Calculated properties

| Crystal | Symmetry | Method | Volume per atom [Å³/atom] | experimental value |
|---|---|---|---|---|
| RhPd2 | C2/m | DFT-PBE | 15 | - |
| La2OSeS | Pmn21 | SevenNet-l3i5 (machine-learned potential) | 24 | - |
| ordered Sn0.25Si0.75 | P3m1 | PET-OMat-S (machine-learned potential) | 24 | - |
| Hf2Zr2C3N | R-3m | PET-MAD-S 1.6 (machine-learned potential) | 13 | - |
| Al2AsPO8 | I-4 | DFT-PBEsol | 16 | - |
| Ta | Im-3m | CHGNet 0.3.0 (machine-learned potential) | 18 | volume = 18.01 Å³/atom (diffraction) |
| CsKTl2F6 | F-43m | DFT-PBE | 22 | - |
| Zr2GaBi | Amm2 | DFT-PBEsol | 21 | - |
| BaAlSiH | P3m1 | MACE-MPA-0 (machine-learned potential) | 21 | - |
| Sb2Se3 | Pnma | PBE+D3(BJ) | 26 | volume = 27.09 Å³/atom (diffraction) |
| ZnCdTeSe | Pmm2 | Stillinger-Weber (force field) | 28 | - |
| CdHg3S2Te2 | Cmm2 | DFT (LDA) | 29 | - |
| VCoSi | F-43m | PET-OMat-S (machine-learned potential) | 13 | VCoSi (Pnma): volume = 12.23 Å³/atom (293 K, diffraction) |
| CrMn3O8 | R-3m | PBE+D3(BJ) | 11 | - |
| Cd2HgZn2Se5 | Cm | DFT-PBEsol | 27 | - |
| zinc-blende CuBr | - | PET-MAD-S 1.6 (machine-learned potential) | 23 | volume = 23.09 Å³/atom (diffraction) |
| HfSnO4 | P21/c | DFT (r2SCAN) | 12 | - |
| LuAlO3 | R3c | DFT (r2SCAN) | 10 | - |
| IrWO5 | Pm | DFT-PBEsol | 13 | - |
| MgSn5O6 | Pmm2 | r2SCAN+D3(BJ) | 17 | - |
| In4P3As | I212121 | PET-MAD-S 1.6+D3(BJ) (machine-learned potential) | 26 | - |
| Bi2TeSSe | Pm | PBE+D3(BJ) | 29 | - |
| YLuAl2O6 | R32 | DFT-PBE | 10 | - |
| Ta5NbC3 | Cm | MACE-MPA-0 (machine-learned potential) | 14 | - |